DFT results

1. lanthanum molybdenum nitride (LaMoN3) (Cmcm, No. 63): r2SCAN+SOC calculated band-gap energy 1.27 eV
2. Ru-Ni-Cu-Al compound RuNiCuAl3 (P4mm, No. 99): optB88-vdW calculated band-gap energy 0.00 eV
3. Ti-Pt-Al compound TiPt4Al3 (I4/mmm, No. 139): HSEsol calculated band-gap energy 0.00 eV
4. K2HfCl4Br2 (I4/m, No. 87): evGW0@r2SCAN calculated band-gap energy 7.02 eV
5. ilmenite-type zinc metastannate (R-3, No. 148): HSEsol calculated band-gap energy 3.23 eV [experiment: optical gap = 3.7 eV (at an unstated temperature, by optical absorption)]
6. Hf2SnS2Se4 (P3m1, No. 156), +3% (0001) biaxial strain: HSE06+D3(BJ) calculated band-gap energy 1.09 eV
7. rubidium silver copper telluride (Rb2AgCuTe2) (P-6m2, No. 187): PBE0 calculated band-gap energy 1.96 eV
8. silver copper aluminum selenide (AgCuAl2Se4) (I-4, No. 82): HSE06 calculated band-gap energy 2.23 eV
9. Cs2Li3At5 (C2/m), +2.4% biaxial strain in the (100) plane: optB88-vdW calculated band-gap energy 2.96 eV
10. Mg2Zn4S3Te3 (P3m1, No. 156), lattice parameters set to Cd2Zn4S3Te3 values: HSE06 calculated band-gap energy 1.34 eV
11. M'-type lutetium tantalate: r²SCAN calculated band-gap energy 4.63 eV
12. cadmium mercury zinc selenide (CdHgZn2Se4) (P-42m, No. 111), lattice parameters set to CdHgZn2S4 values: PBEsol+D3(BJ) calculated band-gap energy 0.73 eV
13. Zr-V compound ZrV3 (Fm-3m, No. 225), lattice parameters set to TiV3 values: LDA calculated band-gap energy 0.00 eV
14. CaBr2Cl2 (P-1, No. 2): HSE06 calculated band-gap energy 3.56 eV
15. gadolinium aluminate (GdAlO3) (R-3c, No. 167): r2SCANh calculated band-gap energy 6.26 eV [experiment: GdAlO3 (Pnma): optical gap = 7.08 eV (host exciton energy)]
16. Ca2SF2 (I4/mmm, No. 139): HSE06 calculated band-gap energy 4.40 eV
17. LiGaSeS (I212121, No. 24), -1.5% (001) biaxial strain: QSGW calculated band-gap energy 4.77 eV
18. Ag4S3O3 (P1, No. 1), -1% (100) biaxial strain: GW (G0W0 from HSE06) (remark: doubtful) calculated band-gap energy 1.02 eV
19. zirconium palladium oxide (ZrPd2O6) (P-31m, No. 162): WC calculated band-gap energy 1.18 eV
20. tantalum nickel silicide (TaNiSi) (F-43m, No. 216), +1% (001) biaxial strain: LDA calculated band-gap energy 0.00 eV
21. K2CdGeTe4 (I-4, No. 82): HSE06 calculated band-gap energy 1.93 eV
22. magnesium silicide (Mg2Si) (Fm-3m, No. 225), ε = -3.6% along [001], all other strain components zero: PBEsol calculated band-gap energy 0.00 eV [experiment: unstrained Mg2Si (Fm-3m): band gap = 0.77 eV (extrapolated to 0 K)]
23. Co-Au-Cu-Sn compound CoAu2CuSn2 (Immm, No. 71), +0.75% uniaxial strain parallel to [100]: HSE06 (remark: not the ground state) calculated band-gap energy 0.00 eV
24. calcium lanthanum titanium oxide (CaLa2TiO6) (R3, No. 146): HSE06 calculated band-gap energy 5.20 eV